[PBEsol] ScInO3 in R32, #155, -0.8% uniaxial strain along [11-20]: E(ε) − E(0) = 0.512 meV/atom, σ_uniaxial (tensile > 0) = -1.515 GPa
[PBEsol] MnCoNi2 in Pmmm, #47: V/N = 10.7 Å3/atom
[PBEsol] K3LiCr2O8 in P-3m1, #164 (remark: without LO-TO splitting): highest Γ-point phonon frequency = 986 1/cm
[PBEsol] NbWCo6 in P-6m2: density of electronic states g(E) within roughly 0.2 eV on either side of the Fermi level = 0.987 states/eV per atom, spin polarization around the Fermi energy = 6.33 %, highest spin magnetic moment among all atomic sites = 0.080 μB
[PBE] SnHf5N8 in F-43m, #216: ρ_calc = 9.970 g/cm³, average nearest-neighbour interatomic distance = 2.126 Å, a-axis length = 9.079 Å, average distance from the Hf site to its first coordination shell = 2.181 Å
[PBEsol] BaSrHf2O6 in Pmm2, #25, +3% biaxial strain in the (100) plane, other dimensions held: me* = 0.77 m_e
[PBE] CdZnSnO4 in Pmma, #51: V/N = 13.4 Å3/atom
[AM05] CdPb2Te3 in C2/m, #12, on the lattice of CdHg2Te3 (remark: doubtful): density of electronic states g(E) within roughly 0.2 eV on either side of the Fermi level = 0.019 states/eV per atom
[PBEsol] Ge2SSe, sheet: ionization potential = 4.27 eV
[PET-MAD-S 1.6 (machine-learned potential)] CaY in Pm-3m, #221, -3% uniaxial strain along [110]: lowest Γ-point phonon frequency excluding acoustic modes (imaginary reported as negative) = 169.6 1/cm
[GFN1-xTB (tight binding)] rutile titanium(IV) oxide, +1.5% uniaxial strain along [001]: theoretical band gap = 1.46 eV [experiment: unstrained TiO2 (rutile, P42/mnm): band gap = 3.05 eV (approximate)]
[LDA] Ge5Si3 in R3m (remark: doubtful: the gap is so narrow that the bands may be inverted): me* = 0.30 m_e
[HSE06] CdCl2-type nickelous chloride in R-3m, #166, +2% biaxial strain in the (0001) plane: net magnetization = 0.67 μB per atom
[PBE+D3(BJ)] matlockite-type calcium hydride bromide, +1% biaxial strain in the (001) plane: lowest Γ-point phonon frequency excluding acoustic modes (imaginary reported as negative) = 87.51 1/cm
[MACE-MPA-0 (machine-learned potential)] Sn3CO8 in C2, #5: K0 = 98 GPa
[PBE] TaVCN in Cm, #8: ⟨dNN⟩ (V site, 6-fold coordination) = 2.175 Å
[PBEsol] MgZn2Se3 in Pmm2, #25: me* = 0.12 m_e
[GW (G0W0 from PBEsol)] half-Heusler ZrCoBi: theoretical band gap = 1.15 eV
[PBE] LiMnAs in P4/nmm, #129, +1% biaxial strain in the (001) plane, other dimensions held: highest spin magnetic moment among all atomic sites = 3.978 μB [experiment: LiMnAs (P4/nmm): ordered moment = 3.72 μB (for Mn, at 1.6 K, by neutron diffraction, on a powder)]
[GFN1-xTB (tight binding)] carbon in R-3m, #166, +1% uniaxial strain along [1-100], other dimensions held: E(ε) − E(0) = 3.060 meV/atom, σ_uniaxial (tensile > 0) = 11.17 GPa
[r2SCAN] spinel CoNi2S4 in Fd-3m, at 4 GPa: density of electronic states g(E) within roughly 0.4 eV on either side of the Fermi level = 0.450 states/eV per atom
[PET-MAD-S 1.6 (machine-learned potential)] D022 titanium trialuminide: V/N = 15.6 Å3/atom
[rev-vdW-DF2] Sn2S3Se in P3m1, #156, +1.5% biaxial strain in the (0001) plane: E(ε) − E(0) = 4.232 meV/atom, average in-plane stress (tensile positive) = 1.892 GPa
[GLLB-SC] Pb6SeTe5 in C2/m, #12, +1.2% biaxial strain in the (100) plane: theoretical band gap = 1.32 eV